compound & symmetry & case & functional & remark & result & expt. \\
\hline
Sr₇LaMn₈Se₈O₄₈ & P1, no. 1 & - & r2SCAN+U & - & calculated band-gap energy 1.16 eV & - \\
indium vanadium oxide (InVO₄) & P1̄, no. 2 & without spin polarization & DFT (r2SCAN) & - & average volume per atom 11.2 Å³ per atom & InVO4 (Cmcm): volume 13.53 Å³/atom (diffraction) \\
zinc beryllium selenide (ZnBe₃Se₄) & P4̄3m, no. 215 & - & DFT (r2SCAN) & no self-trapped carrier was found & hole self-trapping energy 0.00 eV & - \\
KZn₈GaAl₁₀S₂₄ & P1, no. 1 & (110)-oriented surface & DFT (r2SCAN) & may be polar & specific surface energy 0.57 J m-2 & - \\
W₂Re₃O₂N₈H₅ & Cm, no. 8 & (201)-oriented surface & r2SCAN+rVV10 & may be polar & specific surface energy 2.27 J m-2 & - \\
InGaN2 & C222 & - & DFT (r2SCAN) & - & formation energy per atom -0.33 eV/atom & - \\
silver lead vanadium oxide (AgPb₄V₃O₁₂) & P3̄, no. 147 & (0001)-oriented surface & DFT (r2SCAN) & - & ionisation energy 6.20 eV & - \\
ordered Ga₀.₂Al₀.₈N & P2₁, no. 4 & (100)-oriented surface & r2SCAN+rVV10 & - & specific surface energy 2.58 J m-2 & - \\